## MnPd$_8$ (space group I4/mmm)
r²SCAN results
elastic constant C33: 219.2 GPa
elastic constant C44: 92.11 GPa
Poisson's ratio (Hill average): 0.339
longitudinal speed of sound in a polycrystal: 4.794 km/s
transverse speed of sound in a polycrystal: 2.365 km/s
elastic Debye temperature: 321.2 K

## Rh$_5$Pt$_4$ (space group I4/mmm)
N12 results
density of states within about 0.2 eV of the Fermi level: 1.865 states/eV per atom

## In5Ga3Se8 (space group P3m1), +2% uniaxial strain along [11-20]
r2SCAN+D3(BJ) results
energy relative to the unstrained cell: 2.283 meV/atom
uniaxial stress, positive in tension: 1.329 GPa

## AgIn$_3$Sb$_2$Te$_2$ (space group P$\bar{4}$m2)
GGA-PBEsol results
formation energy: -0.14 eV/atom

## PbGe$_3$C$_2$ (space group P3m1)
GGA-PBEsol results
volume: 17.7 Å³/atom

## BSe (space group R$\bar{3}$m), 2 GPa
PBEsol+D3 results
hole mass (harmonic mean over directions): 0.493 m_e

## ZrRuCo4 (space group F-43m), +2% biaxial strain in the (001) plane, other dimensions held
PBEsol+DMFT results
largest lasting moment of a d shell in the paramagnet: 0.630 μB
largest instantaneous moment of a d shell: 1.577 μB
mass enhancement of the quasiparticles: 1.844

## NaHSe (space group P2$_1$/m)
PET-MAD-S 1.6 (machine-learned potential) results
lowest optical phonon at the zone centre (negative if imaginary): 53.10 cm⁻¹

## Ca$_2$ZnGe (space group Fm$\bar{3}$m)
r²SCAN results
volume: 23.9 Å³/atom

## Rb$_2$Al$_2$PbSn (space group P4mm)
r²SCAN results
formation energy: -0.18 eV/atom

## Sn$_5$Se$_7$ (space group P$\bar{3}$m1), with the lattice vectors of Sn$_5$Te$_7$
rev-vdW-DF2 results
density of states within about 0.4 eV of the Fermi level: 0.475 states/eV per atom

## graphite (C) (space group P6$_3$/mmc), +1.5% axial strain along [1$\bar{1}$00] at fixed cross-section
r2SCAN+rVV10 results
mean distance to the nearest neighbour: 1.425 Å
shortest distance from C to its first shell of neighbours: 1.425 Å
longest distance from C to its first shell of neighbours: 1.437 Å

## chalcopyrite CuAlTe$_2$, +1.6% [100] uniaxial strain
HSE results
lattice constant c: 11.94 Å
density: 5.165 g/cm³
mean distance to the nearest neighbour: 2.617 Å
shortest distance from Cu to its first shell of neighbours: 2.611 Å
longest distance from Cu to its first shell of neighbours: 2.612 Å
mean transverse strain: -0.471 %
expt.: unstrained CuAlTe2 (I-42d): a = 5.96, c = 11.78 Å (experimental value quoted from Hahn et al.); unstrained CuAlTe2 (chalcopyrite, I-42d): density = 5.5 g/cm³

## Ge6TeSe3S2 (space group P1), -3% biaxial strain in the (001) plane
GGA-PBEsol results
lattice constant a: 6.575 Å
lattice constant b: 6.602 Å
lattice constant c: 6.882 Å
density: 5.682 g/cm³
mean distance to the nearest neighbour: 2.548 Å
shortest distance from Ge to its first shell of neighbours: 2.457 Å

## C12H12Cl4AgN2 (space group P-1), lattice fixed to that of C12H12Cl4CuN2
rev-vdW-DF2 results
remark: doubtful: a missing or small moment may come from starting with too little spin, or none
density of states within about 0.4 eV of the Fermi level: 0.085 states/eV per atom

## SrRhIrGe$_2$ (space group I$\bar{4}$m2)
vdW-DF-cx results
formation energy: -0.72 eV/atom

## Cu$_2$MgSnS$_3$Se (space group Cc)
HSE results
remark: doubtful
calculated band gap: 0.35 eV

## Cu$_2$ZnGeSe$_4$ (space group Pmn2$_1$)
GGA-PBEsol results
volume: 21.4 Å³/atom
expt.: Cu2ZnGeSe4 (I-42m): volume = 21.73 Å³/atom (diffraction)

## PuGa$_2$ (space group P6/mmm)
WC results
net magnetic moment: 1.86 μB/atom

## RhSi (space group C2/m)
r²SCAN results
reflectance at 589 nm: 47.69 %
refractive index at 589 nm: 4.100
extinction coefficient at 589 nm: 2.311
refractive index at 193 nm: 2.594
extinction coefficient at 193 nm: 2.256

## Mg$_6$GeO$_8$ (space group Fm$\bar{3}$m), (001)-plane biaxial strain: -0.8%
BLYP results
remark: doubtful
hole mass (harmonic mean over directions): 1.594 m_e

## Ru$_3$Co$_2$Si$_5$ (space group R$\bar{3}$m)
MACE-MPA-0 (machine-learned potential) results
formation energy: -0.49 eV/atom

## UPtGe (space group P$\bar{6}$2m)
BLYP+SOC results
density of states within about 0.2 eV of the Fermi level: 1.715 states/eV per atom
largest spin moment on one atom: 1.829 μB
largest orbital moment on one atom, in size: 2.078 μB

## HfTaV$_2$O$_6$ (space group R3), 20 GPa
r²SCAN results
density of states within about 0.2 eV of the Fermi level: 0.303 states/eV per atom
spin polarisation near the Fermi level: 94.39 %
largest spin moment on one atom: 2.277 μB

## Sr$_2$Zn$_3$Ga$_4$Sn (space group P$\bar{4}$m2)
GGA-PBEsol results
calculated band gap: 0.00 eV

## MgCdBe2S4 (space group P3m1)
HSE results
calculated band gap: 3.25 eV

## Cs$_4$CdZnSn$_2$ (space group C2/m)
DFT-LDA results
remark: doubtful: it includes the strain energy of another functional's geometry
formation energy: -0.20 eV/atom

## Mg2ZrTiO6 (space group R3)
HSEsol results
calculated smallest direct gap: 5.327 eV
median energy of the optical transitions: 9.165 eV

## Ba$_2$As$_2$O$_7$ (space group C2/m)
r²SCAN results
mean electron effective mass: 0.52 m_e

## Mg3CdF8 (space group Cmmm), +3% biaxial strain in the (100) plane, other dimensions held
GGA-PBEsol results
lowest optical phonon at the zone centre (negative if imaginary): 92.32 cm⁻¹
mean electronic relative permittivity: 2.155
long-wavelength refractive index (mean over directions): 1.468

## ZrTiPd2Si4 (space group Pm), +0.75% biaxial strain in the (001) plane
r2SCAN+rVV10 results
density of states within about 0.2 eV of the Fermi level: 0.377 states/eV per atom

## H$_4$Hg$_2$N$_2$BrCl (space group Pmm2), (001)-plane biaxial strain: -1.2%
HSE results
volume: 16.3 Å³/atom